Computed values

Task: estimate the DFT-r2SCAN result for Ba1 Cu1 Si2 (R-3m).
Answer: ρab (phonon-limited, 300 K) 30.10 uOhm cm, ρc (phonon-limited, 300 K) 55.72 uOhm cm, electron-phonon mass enhancement parameter λ 0.484 and electron mean free path (EMFP) at room temperature 6.633 nm

Q: What does DFT-r2SCAN give for Cs2 Ge1 H6 Si1 (Pm)?
A: The harmonic mean of the directional hole effective masses is 1.154 mₑ.

Q: What does DFT (LDA) give for Ti2TaNbC4 (P4mm)?
A: The average DOS within approximately ±0.2 eV of the Fermi level is 0.265 states/eV per atom.

Task: estimate the SevenNet-0 (machine-learned potential) result for Gd1 O2 Rb1 (R-3m).
Answer: average volume per atom 20.5 Å^3/atom
As measured, it has a volume of 17.79 Å³/atom (diffraction).

Q: What does DFT-r2SCAN give for Al5 Cr1 (P6_322) (remark: without LO-TO splitting)?
A: The ω_max(Γ) is 451 cm^-1.

Q: What does HSE06+D3 give for Bi1 C2 O3 (C2/m) (-2.4% (100) biaxial strain)?
A: The lattice parameter a is 10.30 angstrom, the b-axis lattice constant is 7.718 angstrom, the c lattice constant is 4.209 angstrom, the density ρ is 5.599 g/cm^3, the mean NN distance is 1.539 angstrom and the minimum first-shell distance around Bi is 2.120 angstrom.

Q: What does DFT-PBEsol give for SrZnInGe2 (Imm2)?
A: The polycrystalline longitudinal elastic wave velocity vl is 3.811 km s⁻¹, the S-wave velocity of the polycrystalline material is 2.014 km s⁻¹ and the Debye temperature ΘD from the average sound velocity is 237.6 K.

Q: What does DFT-PBEsol give for Ag1 In4 La1 S8 (R3m)?
A: The average volume per atom is 23.8 Å^3/atom.

Task: estimate the DFT-PBEsol result for Ag2 La1 Mg1 (R-3m).
Answer: average DOS within approximately ±0.2 eV of the Fermi level 0.775 states/eV per atom, average vF 4.559 10⁵ m/s, G_Hill 22.51 GPa, polycrystalline Young's modulus (Hill) 59.93 GPa, C11 101.0 GPa and C12 48.00 GPa

Task: estimate the DFT-r2SCAN result for Ge1 Si1 Zr4 (I422) (-4.5% (100) biaxial strain).
Answer: computed energy gap 0.00 eV

Q: What does DFT-r2SCAN give for Bi1 Pd4 Sn1 (F-43m) (constrained to the Ag4SnBi lattice)?
A: The min. optical phonon freq. at Γ (imag. as negative) is -79.06 cm^-1.

Task: estimate the PET-OMAD-S (machine-learned potential) result for Ag1 Al6 Cu1 (Cmmm).
Answer: bulk modulus K 84 GPa